Calculated properties

Compound; Symmetry; Case; Theory; Remark; Result; expt.
tetragonal HZO (HfZrO4); No. 115; -; PBE0+D3(BJ)-ATM; -; theoretical direct band gap 6.753 eV; -
monoclinic bismuth monobromide (BiBr); No. 12; -; rev-vdW-DF2; -; me* 0.18 m₀; -
chalcopyrite magnesium silicon nitride; No. 122; -0.5% [001] uniaxial strain; SCAN; -; theoretical direct band gap 4.243 eV; MgSiN2 (Pna21): smallest direct gap = 6.35 eV (film, optical transmittance)
tetragonal Cd1 N2; No. 139; -; PBEsol; -; formation enthalpy 0.39 eV per atom; -
SnGeSe4; P-3m1; -; r2SCAN; doubtful: it includes the strain energy of another functional's geometry; formation enthalpy -0.24 eV per atom; -
La4MnFeO8; Cmmm; -; r2SCAN; -; net magnetic moment μ 0.07 Bohr magnetons per atom; -
MgH4ZnO4; P2/m; -2.4% biaxial strain in the (100) plane; PBE+D4; -; theoretical Eg 3.06 eV; -
antifluorite potassium selenide; No. 225; +3% isotropic strain within the (001) plane; PBEsol+SOC; doubtful; hole effective mass (harmonic mean over directions) 2.774 m₀; -